Computed values

With PBEsol, we obtain for perovskite-type Mn4C (+2.4% [001] uniaxial strain) (remark: doubtful) a volume of 10 Å³/atom. Calculations on Nb3 S7 Te1 W1 (Pm) (pressure: 3 GPa) with r2SCAN+rVV10 yield a volume of 19 Å³/atom. Calculations on C5H8O3S2 (P21/c) (pressure: 2 GPa) with HSE06+D3 yield a volume of 10 Å³/atom. Experiment gives C5H8O3S2 (P21/c) at ambient pressure a volume of 11.37 Å³/atom (150 K, diffraction). With PET-OMat-S (machine-learned potential), we obtain for Mg1 Mo2 N4 Zn1 (P-3m1) a volume of 10 Å³/atom. With optB88-vdW, we obtain for RuP4 (ruthenium tetraphosphide) (C2221) a volume of 16 Å³/atom. As measured, RuP4 (P-1) has a volume of 15.44 Å³/atom (diffraction). Calculations on GeO2 (germanium dioxide) (I41/amd) with r2SCAN yield a volume of 10 Å³/atom. In the lab, GeO2 (P42/mnm) shows a volume of 9.22 Å³/atom (diffraction). With PBEsol, we obtain for Cu7 Mn1 (I4/mmm) a volume of 12 Å³/atom. Calculations on Hg4 Se1 Te4 Zn1 (R3m) with GAM yield a volume of 37 Å³/atom. Calculations on Al1 Co1 Fe2 Sc2 (C2/m) (-2% (100) biaxial strain) with SevenNet-l3i5 (machine-learned potential) yield a volume of 14 Å³/atom. With PBEsol, we obtain for CaSn2Te3 (P-3m1) (+2% biaxial strain in the (0001) plane) a volume of 32 Å³/atom. Calculations on Ag4 Cd2 Ge1 S8 Si1 (Pm) (+1% (001) biaxial strain) with PBEsol yield a volume of 22 Å³/atom. With PBEsol+D3(BJ), we obtain for Ga2TeS (R3m) a volume of 24 Å³/atom.